Q: What does HSE06 give for tetragonal MgZn3Te4 in I-42m, #121?
A: The calculated energy gap is 2.5 eV.
In experiments on MgZn3Te4 (alloy, F-43m), the band gap is 2.4 eV (UV-vis-NIR transmittance).

Task: estimate the r2SCAN result for rhombohedral In31CmO48 in R-3, #148.
Answer: G-modulus 63 GPa and tensile modulus 168 GPa

Task: estimate the r2SCAN result for cubic FePd12Pt3(111) surface in Im-3m, #229.
Answer: specific surface energy 1.6 J/m^2

Q: What does r2SCAN give for orthorhombic LiReO3 in Pccn, #56?
A: The bulk modulus is 195 GPa.

Q: What does r2SCAN give for Zn23Cr7TiSnN32 in Cm?
A: The G-modulus is 66 GPa and the tensile modulus is 175 GPa.

Q: What does r2SCAN give for the (001) surface of HfSiAs in I4/mmm?
A: The specific surface energy is 1.0 J/m^2.

Q: What does r2SCAN give for rhombohedral DyMo6Se8 in R-3, #148?
A: The mass density is 7.38 g/cm^3, the energy relative to competing phases is 14 meV per atom and the total density of states (TDOS) at E_F is 0.51 per eV per atom.

Q: What does r2SCAN+D4 give for trigonal CdP2O6N2H6 in P3, #143?
A: The cell volume per atom is 10 A^3/atom.

Task: estimate the r2SCAN result for monoclinic Al3RuO6 in C2, #5 (temperature: 300).
Answer: κ_L along the highest-κ direction at 300 K (r2SCAN, BTE) 20.22 W/m-K, Tr(κ_L)/3 of the isotopically pure material at 300 K (BTE, r2SCAN functional) 18.63 W/m-K, r2SCAN BTE 4ph share of heat-carrying phonon scattering at T = 300 K 2.0 %, MFP below which phonons contribute 50% of κ_lat at 300 K (r²SCAN, BTE) 94.7 nm, r2SCAN phonon thermal conductivity in the a direction at 300 K from Boltzmann transport theory 20.20 W/m-K and lattice contribution to the thermal conductivity along b at 300 K (Boltzmann transport, r2SCAN meta-GGA) 18.57 W/m-K

Task: estimate the r2SCAN result for Ag9Sb8O24 in Pm.
Answer: cell volume per atom 13 A^3/atom

Q: What does r2SCAN+D4 give for rhombohedral Cd(OH)F in R3m, #160?
A: The cell volume per atom is 13 A^3/atom.

Q: What does r2SCAN+rVV10 give for the (001) surface of NaLi2TlP2O7 in C2221 (remark: about 0.5 eV more on a face of like energy)?
A: The VBM depth below vacuum (semi-local functional) is 5.61 eV and the EA (semi-local DFT) is 0.60 eV.

Task: estimate the HSE06 result for triclinic Ag20Ge10OS20 in P-1, #2.
Answer: total magnetic moment per atom 0.0 μ_B/atom

Q: What does HSE06 give for monoclinic Ag4In4(TeO4)(SO4)7 in Cm, #8?
A: The cell volume per atom is 15 A^3/atom.

Q: What does HSE06 give for orthorhombic SrCu3O4 in Cmmm, #65?
A: The calculated lowest direct bandgap is 3.39 eV, the mass density is 5.27 g/cm^3 and the energy relative to competing phases is 4 meV per atom.

Task: estimate the r2SCAN result for monoclinic RbV3O8 in P21/m, #11.
Answer: cell volume per atom 14 A^3/atom

Q: What does HSE06 give for PtTiS4 in P2/m?
A: The calculated lowest direct bandgap is 1.29 eV and the calculated band gap in the presence of spin-orbit coupling is 1.23 eV.

Q: What does r2SCAN give for hexagonal MnRhP(10-10) surface in P-62m, #189?
A: The work function Φ is 4.3 eV.

Task: estimate the r2SCAN+rVV10 result for trigonal YCuTe2(01-13) surface in P3m1, #156.
Answer: specific surface energy 0.5 J/m^2

Task: estimate the r2SCAN result for rhombohedral Al4Cr10O21(02-21) surface in R3, #146.
Answer: specific surface energy 2.2 J/m^2

Q: What does r2SCAN give for orthorhombic MoRe2B in Cmcm, #63?
A: The total magnetic moment per atom is 0.0 μ_B/atom.

Task: estimate the HSE06 result for cubic Rb2LiLaH6 in Fm-3m, #225.
Answer: calculated lowest direct bandgap 3.42 eV and calculated band gap in the presence of spin-orbit coupling 2.76 eV

Task: estimate the r2SCAN+rVV10 result for hexagonal Mg4W3Mo2N10H2 in P63/mmc, #194.
Answer: total magnetic moment per atom 0.0 μ_B/atom

Q: What does r2SCAN+rVV10 give for hexagonal TiTe in P63/mmc, #194?
A: The cell volume per atom is 23 A^3/atom.
In experiments on it, the volume is 20.34 Å³/atom (diffraction).